{"compound": "cubic TiCuPtAl", "space_group": "F-43m, #216", "method": "rev-vdW-DF2", "calculated band gap [eV]": 0.0}
{"compound": "In2S3", "space_group": "R-3c", "system": "-0.5% uniaxial strain along [11-20]", "method": "r2SCAN", "calculated band gap [eV]": 1.0, "experimental value": "unstrained In2S3 (β, I41/amd): band gap = 2.0 eV (direct)"}
{"compound": "tetragonal Co4Ni4N", "space_group": "I4/mmm, #139", "method": "PBEsol", "calculated band gap [eV]": 0.0}
{"compound": "trigonal In4Al2N3Sb3", "space_group": "P3m1, #156", "method": "PBEsol", "calculated band gap [eV]": 0.0}
{"compound": "hexagonal PuIr3B2", "space_group": "P6/mmm, #191", "method": "HSE12s", "calculated band gap [eV]": 0.0}
{"compound": "TaS2", "space_group": "P21/c", "method": "HSE06", "remark": "doubtful", "calculated band gap [eV]": 0.5}
{"compound": "orthorhombic PtNi3Si4", "space_group": "Cmc2_1, #36", "system": "strained +2.25% in shear between [100] and [010]", "method": "optB88-vdW", "calculated band gap [eV]": 0.0}
{"compound": "CrWN2", "space_group": "Cm", "method": "HSE06", "calculated band gap [eV]": 0.0}
{"compound": "orthorhombic TiWRu3Co2Ni", "space_group": "I2_12_12_1, #24", "system": "external pressure of 2 GPa", "method": "BEEF-vdW", "calculated band gap [eV]": 0.0}
{"compound": "tetragonal potassium niobate", "space_group": "P4mm, #99", "system": "under biaxial strain of +2% in the (110) plane, other dimensions fixed", "method": "PBEsol", "calculated band gap [eV]": 1.5}
{"compound": "urea phase I (CH4N2O)", "system": "external pressure of 6 GPa", "method": "rVV10", "calculated band gap [eV]": 4.9, "experimental value": "CH4N2O (P-421m) at ambient pressure: optical gap = 6.18 eV (optical data)"}
{"compound": "NiAlCl6", "space_group": "C2/m", "system": "+4.5% biaxial strain in the (100) plane, other dimensions held", "method": "HSEsol", "calculated band gap [eV]": 0.9}
{"compound": "orthorhombic Tl2ZnS2", "space_group": "Ibam, #72", "method": "r2SCAN0", "calculated band gap [eV]": 2.6}
{"compound": "PbFI", "system": "2D sheet, uniaxial strain of +2% in the sheet plane, transverse to the shortest primitive vector", "method": "LDA (VWN)", "calculated band gap [eV]": 2.1}
{"compound": "cubic ScPt2Cd", "space_group": "Fm-3m, #225", "method": "TM", "calculated band gap [eV]": 0.0}
{"compound": "FePtNi14", "space_group": "Amm2", "system": "-2.25% biaxial strain in the (100) plane", "method": "HISS", "calculated band gap [eV]": 0.0}
{"compound": "Sc2SeTe2", "space_group": "R3m", "system": "-1.2% biaxial strain in the (0001) plane", "method": "HSE06", "calculated band gap [eV]": 0.9}
{"compound": "YPd2P2", "space_group": "P4/nmm", "method": "PBEsol", "calculated band gap [eV]": 0.0}
{"compound": "hexagonal ordered ZrRhGa0.5Al0.5", "space_group": "P-6m2, #187", "method": "optB88-vdW", "calculated band gap [eV]": 0.0}
{"compound": "triclinic C6H5NO2", "space_group": "P-1, #2", "method": "HSE06+D3", "calculated band gap [eV]": 4.5}
{"compound": "rhombohedral SiBiTe3", "space_group": "R-3, #148", "method": "MGGAC", "calculated band gap [eV]": 1.7, "experimental value": "band gap = 0.25 eV (infrared absorption edge)"}
{"compound": "cubic sodium selenoantimonate", "space_group": "I-43m, #217", "method": "PBEsol", "calculated band gap [eV]": 0.9}
{"compound": "trigonal Zr3Br2Cl4", "space_group": "P3m1, #156", "method": "r2SCAN+rVV10", "calculated band gap [eV]": 0.7}
{"compound": "orthorhombic LaSO", "space_group": "Cmce, #64", "system": "strained +2.4% in shear between [100] and [001]", "method": "evGW0@r2SCAN", "calculated band gap [eV]": 3.3, "experimental value": "unstrained LaSO (Cmce): band gap = 2.56 eV (powder, diffuse reflectance)"}